Calculated properties

orthorhombic HgSTe$_{4}$ in Pmmn, orthorhombic by DFT (PBEsol) → density 6.904 g/cm3, nearest-neighbor distance averaged over all atoms 2.775 Å, lattice parameter along the a axis 5.999 Å, cell parameter along the b axis 8.254 Å, unit cell dimension c 7.220 Å, mean distance between the Te site and its first-shell neighbors 2.786 Å
CuPTe2 in R-3m by DFT (PBEsol) → density 6.952 g/cm3, nearest-neighbor distance averaged over all atoms 2.735 Å, lattice parameter along the a axis 3.895 Å, unit cell dimension c 19.07 Å, average P-site bond length (6 nearest neighbors) 2.793 Å
rhombohedral Ca$_{4}$PtO$_{6}$ in R$\bar{3}$c, rhombohedral by DFT (PBEsol) → density 5.397 g/cm3, nearest-neighbor distance averaged over all atoms 2.155 Å, lattice parameter along the a axis 9.279 Å, unit cell dimension c 11.18 Å, mean distance between the Ca site and its first-shell neighbors 2.472 Å; vs experimental value: a = 9.332, c = 11.264 Å (296 K, diffraction)
tetragonal Fe$_{2}$AuGa in P4/mmm, tetragonal by DFT (PBEsol) → density 11.56 g/cm3, nearest-neighbor distance averaged over all atoms 2.608 Å, lattice parameter along the a axis 2.730 Å, unit cell dimension c 7.288 Å, average Fe-site bond length (13 nearest neighbors) 2.735 Å
monoclinic CuAg$_{2}$TeS$_{3}$Br in Cm, monoclinic by DFT (PBE) → density 4.951 g/cm3, nearest-neighbor distance averaged over all atoms 2.411 Å, lattice parameter along the a axis 8.863 Å, cell parameter along the b axis 7.548 Å, unit cell dimension c 5.871 Å, cell angle beta (conventional cell) 95.37 deg
monoclinic Pb$_{4}$SiGe$_{3}$ in Pm, monoclinic by DFT (PBE) → density 6.896 g/cm3, nearest-neighbor distance averaged over all atoms 2.637 Å, lattice parameter along the a axis 7.613 Å, cell parameter along the b axis 4.370 Å, unit cell dimension c 7.780 Å, cell angle beta (conventional cell) 90.06 deg
orthorhombic BaSrHfZrO$_{6}$ in Pmmm, orthorhombic by DFT (PBEsol) → density 6.893 g/cm3, nearest-neighbor distance averaged over all atoms 2.236 Å, lattice parameter along the a axis 4.142 Å, cell parameter along the b axis 5.860 Å, unit cell dimension c 5.863 Å, average Sr-site bond length (12 nearest neighbors) 2.918 Å
hexagonal CaCu$_{5}$ in P6/mmm, hexagonal by DFT (PBE) → density 6.433 g/cm3, nearest-neighbor distance averaged over all atoms 2.584 Å, lattice parameter along the a axis 5.133 Å, unit cell dimension c 4.048 Å, mean distance between the Cu site and its first-shell neighbors 2.528 Å; vs experimental value: a = 5.1, c = 4.08 Å (Zn5Ca type)
tetragonal AlMoCo$_{6}$ in P4/mmm, tetragonal by DFT-LDA → density 9.342 g/cm3, nearest-neighbor distance averaged over all atoms 2.455 Å, lattice parameter along the a axis 3.505 Å, unit cell dimension c 6.895 Å, average Mo-site bond length (12 nearest neighbors) 2.469 Å
β-diindium triselenide in R$\bar{3}$m, rhombohedral by PBE+D3(BJ) → density 6.215 g/cm3, nearest-neighbor distance averaged over all atoms 2.722 Å, lattice parameter along the a axis 3.979 Å, unit cell dimension c 27.27 Å, average In-site bond length (6 nearest neighbors) 2.807 Å; vs experimental value: a = 4.025, c = 28.762 Å (α (rhombohedral, R)); In2Se3 (phase not stated): density = 5.67 g/cm³ (300 K)
tetragonal In$_{2}$PAs in P$\bar{4}$m2, tetragonal by DFT (PBEsol) → density 5.202 g/cm3, nearest-neighbor distance averaged over all atoms 2.577 Å, lattice parameter along the a axis 4.231 Å, unit cell dimension c 5.984 Å, average In-site bond length (4 nearest neighbors) 2.591 Å
tetragonal Hf$_{2}$VRu in P4/mmm, tetragonal by DFT (PBEsol) → density 12.62 g/cm3, nearest-neighbor distance averaged over all atoms 2.781 Å, lattice parameter along the a axis 3.185 Å, unit cell dimension c 6.602 Å, average Ru-site bond length (8 nearest neighbors) 2.770 Å